Simulation summary

Crystal  Space group  System  Method  Remark  Result  expt.
CoNi₂Au₆Ga₆  R3, #146  -  PET-OMat-S (machine-learned potential)  -  volume 17.2 Å³ per atom  -
YVO4  I41/amd  Ce substituting for Y, 1 in 6  HSE06  doubtful: it includes the strain energy of another functional's geometry  substitution energy -0.26 eV  -
CaLaNi4Ge2  P-6m2  -  PBEsol  -  theoretical band gap 0.00 eV  -
MgZnSiO₄  Pmc2₁, #26  Ag on the Mg site, site fraction 1/4  DD-r2SCANH  -  theoretical gap between filled and empty levels 3.197 eV; net spin moment of the cell 1 μB; largest spin moment on one atom 0.515 μB  -
Fe₄As₃PSe₄  P1, #1  -  HSE06  -  hole mass (harmonic mean over directions) 0.888 m_e; energy of mixing from FePSe and FeAsSe in the P21/c structure 8.276 meV/atom  -
IrNi3Cu2  P-3m1  -  PBEsol  -  density of states within about 0.4 eV of the Fermi level 1.285 states/eV per atom; spin polarisation near the Fermi level -15.69 %  -
Ga₃AlPAs₃  P3m1, #156  (112̄0) surface, slab thickness = 4.0 Å  HSE06  -  electron affinity 3.49 eV  -
Ca₂Pd₆Ga  C2/m, #12  (001) surface, slab thickness = 5.9 Å  r²SCAN  -  mean distance to the nearest neighbour 2.589 Å; distance between the film's outermost nuclei 3.676 Å; shortest distance between two atoms 2.471 Å  -
LaNiO₃  C2/c, #15  (010) surface, slab thickness = 10.9 Å  PBEsol+DMFT  -  theoretical band gap 0.00 eV  bulk LaNiO3 (R-3c): band gap = 0 eV (a metal, no gap)
Y4InS2  P21/m  neutral S interstitial, 28-atom cell  r²SCAN  doubtful: the result may have an error that comes from the set-up or the analysis  largest shift of a host atom 3.294 Å  -
ScPd₂In₂  P3̄m1, #164  neutral Sc on the In site, 30-atom simulation cell  r²SCAN  -  mean outward shift of the defect site's first shell of neighbours -0.008 Å; largest shift of a host atom 0.105 Å  -
NbIr  Pmma, #51  -  PBEsol  -  density of states within about 0.4 eV of the Fermi level 0.856 states/eV per atom  -
Sc₂CuSe  P2₁/m, #11  N on the Se site, site fraction 1/8  r²SCAN  -  substitution energy 0.39 eV  -
MnFeCo4Ni4  Pmm2  -  SevenNet-0 (machine-learned potential)  -  bulk modulus 150 GPa  -
TbAg₂Si₂  I4/mmm, #139  (100) surface, slab thickness = 4.1 Å  r²SCAN  -  net magnetic moment 1.20 μB per atom  -
Zr₂TaRh  P4/mmm, #123  (110) surface, slab thickness = 7.0 Å  r2SCAN+rVV10  -  theoretical band gap 0.00 eV  -
Ag₅Al  P3̄m1, #164  (101̄0) surface, slab thickness = 10.0 Å  r²SCAN  -  surface energy 0.99 J/m²  -
TiRhSi  Pnma, #62  -  r²SCAN  -  volume 14.3 Å³ per atom  -
Zr₅TiZn₆  Cmmm, #65  (010) surface, slab thickness = 13.8 Å  SevenNet-0 (machine-learned potential)  -  surface energy 1.51 J/m²  -
RuNbO₄  P4̄2₁m, #113  -  HISS  -  density of states within about 0.4 eV of the Fermi level 0.250 states/eV per atom  -
V₈Ga₂C₃N₃  P3̄m1, #164  -  r2SCAN+D3(BJ)-ATM  -  formation energy -0.84 eV per atom  -
Hf₂Pd₂Au  Cmcm, #63  (110) surface, slab thickness = 9.3 Å  r²SCAN  -  density of states within about 0.2 eV of the Fermi level 0.565 states/eV per atom  -
Sc₂Bi₂Sb₂Te₉  Cm, #8  freestanding sheet, layer count 2  HSE06+D3(BJ)  -  theoretical smallest direct gap 1.362 eV  -
GeI₂  R3̄m, #166  freestanding sheet, layer count 3  rVV10  -  hole mass (harmonic mean over directions) 1.406 m_e  -
Mg₂Si  P4/nmm, #129  (100) surface, slab thickness = 4.1 Å  r²SCAN  -  mean distance to the nearest neighbour 2.622 Å; distance between the film's outermost nuclei 2.196 Å; shortest distance between two atoms 2.622 Å  -
MgO2  Pa-3  Bi substituting for Mg, 1 in 16  HSE06  -  substitution energy 5.67 eV  -
Zr₄GeC₂As  P6̄m2, #187  (112̄0) surface, slab thickness = 6.7 Å  LDA  doubtful: it includes the strain energy of another functional's geometry  surface energy 2.21 J/m²  -
Y₂Ir₃Zn  R3̄m, #166  neutral Ir on the Zn site, 24-atom simulation cell  r²SCAN  -  density of states within about 0.4 eV of the Fermi level 0.633 states/eV per atom  -
Ba2Si  Pnma  (001) surface, 10.0 Å film  WC  doubtful: it includes the strain energy of another functional's geometry  surface energy 0.44 J/m²  -
YSc₄  I4/mmm, #139  -  PET-OMAD-S (machine-learned potential)  -  volume 24.9 Å³ per atom  -
Ti2TaMoCo8  Pmm2  Zr substituting for Ti (next to 12 Co, 2 Ta and 2 Ti), 1 in 4  PBEsol+DMFT  -  largest lasting moment of a d shell in the paramagnet 0.268 μB; largest instantaneous moment of a d shell 1.798 μB  -
AlSe  P63mc  -  LDA  -  theoretical band gap 0.95 eV  -